Calculated properties

- hcp Ir, (0001) biaxial strain, ε = -3%: MEAM (force field) volume 13.5 Å³ per atom [experiment: unstrained Ir (Fm-3m): volume = 14.15 Å³/atom (diffraction)]
- LaRu₂Cd₂B in P4/mmm, no. 123: optB88-vdW volume 18.9 Å³ per atom